First-principles data

compound; symmetry; system; theory; remark; result; experimental value
MoSeS (molybdenum sulfide selenide); P-3m1, trigonal; +3.6% (0001) biaxial strain; PBE+D3(BJ); doubtful; "average ε∞ 14.32; directionally averaged long-wavelength refractive index 3.784"; -
wurtzite CdTe; P63mc; -; PBE; doubtful; "average ε∞ 9.143; directionally averaged long-wavelength refractive index 3.024"; "CdTe (F-43m): refractive index = 2.69 (single crystal, typical value); CdTe (zincblende, F-43m): electronic permittivity = 7.1 (300 K)"
ordered Hf0.5Zr0.5S2; P-3m1, trigonal; +3% (0001) biaxial strain; PBE+D3(BJ); doubtful; "average ε∞ 8.830; directionally averaged long-wavelength refractive index 2.972"; -
TiO2 (titania); P42/nmc, tetragonal; -; PBE; -; "average ε∞ 7.861; directionally averaged long-wavelength refractive index 2.804; birefringence (ne − no) -0.479"; "TiO2 (phase not stated): refractive index = 2.9 (at 488 nm, 298 K); TiO2 (rutile, P42/mnm): electronic permittivity = 7.37 (weighted mean over directions), size of the birefringence = 0.287 (mean value)"
ordered Al0.5In0.5N; Cm, monoclinic; -0.75% (001) biaxial strain; PBEsol; doubtful; "average ε∞ 6.159; directionally averaged long-wavelength refractive index 2.482"; -
Al4As2PSb; I-42m, tetragonal; -; PBEsol; doubtful; "average ε∞ 10.08; directionally averaged long-wavelength refractive index 3.175"; -
BrClF2Pb2; P4mm, tetragonal; +3% uniaxial strain parallel to [100]; r2SCAN; -; "average ε∞ 4.448; directionally averaged long-wavelength refractive index 2.109"; -
ordered ZnTe0.5Se0.5; P-4m2, tetragonal; +1% (100) biaxial strain; PBE; doubtful; average ε∞ 8.459; -
dolomite-type B2BaO6Ti; -; -; LDA; -; "average ε∞ 4.198; directionally averaged long-wavelength refractive index 2.049; birefringence (ne − no) -0.259"; -
indium gallium aluminum antimonide InGaAl2Sb4; P-4m2, tetragonal; -; r2SCAN; doubtful; "average ε∞ 12.43; directionally averaged long-wavelength refractive index 3.525"; -
half-Heusler HfNiSi; -; at 16 gigapascals; PBE; doubtful; "average ε∞ 19.22; directionally averaged long-wavelength refractive index 4.384"; -
Zn2SnO4 (zinc orthostannate); Pbam, orthorhombic; -; PBE; doubtful; "average ε∞ 5.082; directionally averaged long-wavelength refractive index 2.254"; Zn2SnO4 (Fd-3m): electronic permittivity = 4.06 (film, optical reflectance), refractive index = 2
cubic zinc-blende aluminum nitride; -; constrained to the GaN lattice; PBE; -; average ε∞ 4.773; unstrained AlN (zinc blende, F-43m): electronic permittivity = 4.2
elpasolite CABB; -; -2.25% uniaxial strain parallel to [111]; PBEsol; -; "average ε∞ 5.505; directionally averaged long-wavelength refractive index 2.346; birefringence (ne − no) -0.007"; -
AlBN2; Pmc21, orthorhombic; +3% uniaxial strain parallel to [100]; LDA; -; "average ε∞ 4.798; directionally averaged long-wavelength refractive index 2.190"; -
rutile magnesium fluoride; -; biaxially strained by -3.6% in the (001) plane, cell otherwise fixed; PBEsol; -; "average ε∞ 2.014; directionally averaged long-wavelength refractive index 1.419; birefringence (ne − no) 0.014"; "unstrained MgF2 (P42/mnm): refractive index = 1.38 (approximate), size of the birefringence = 0.012 (single crystal, green light, optically positive); unstrained MgF2 (rutile, P42/mnm): electronic permittivity = 1.91"
wurtzite cadmium(II) sulfide; P63mc, hexagonal; at 4 gigapascals; PBE; doubtful; "average ε∞ 6.043; directionally averaged long-wavelength refractive index 2.458"; "CdS (P63mc) at ambient pressure: electronic permittivity = 5.25 (average over crystal directions); CdS (greenockite, P63mc) at ambient pressure: refractive index = 2.506 (at 589 nm, anisotropic crystal)"
B1 lithium chloride; -; -; PBEsol; -; "average ε∞ 3.071; directionally averaged long-wavelength refractive index 1.753; birefringence (ne − no) 0.000"; electronic permittivity = 2.79, refractive index = 1.662 (at 589.3 nm, immersion method)
rock-salt AgCl; Fm-3m; -; r2SCAN; -; average ε∞ 4.523; electronic permittivity = 4.01 (NaCl type)
halite (table salt); -; -; PBE+D3; -; "average ε∞ 2.502; directionally averaged long-wavelength refractive index 1.582; birefringence (ne − no) 0.000"; electronic permittivity = 2.3 (NaCl type), refractive index = 1.544 (halite, cubic, at 589 nm)
AgBF4 (silver fluoroborate); Cmcm, orthorhombic; -; r2SCAN; -; "average ε∞ 2.095; directionally averaged long-wavelength refractive index 1.448"; -
zinc-blende gallium(III) phosphide; -; -; PBEsol; -; "average ε∞ 10.63; directionally averaged long-wavelength refractive index 3.260; birefringence (ne − no) 0.000"; electronic permittivity = 9.1 (optical dielectric constant), refractive index = 3.2 (298 K)
Cs2O (cesium monoxide); R-3m, rhombohedral; +3% strain along [1-100], no Poisson relaxation; PBE; doubtful; "average ε∞ 4.539; directionally averaged long-wavelength refractive index 2.130"; -
ordered MgSe0.25Te0.75; P3m1, trigonal; +1.5% (0001) biaxial strain; LDA; -; average ε∞ 5.484; -